Calculated properties

* ScAgO2 (P6_3/mmc), at p = 8 GPa: Hartree-Fock computed VBM–CBM gap 11.63 eV [experiment: ScAgO2 (R-3m) at ambient pressure: optical gap 3.8 eV (powder, diffuse reflectance)]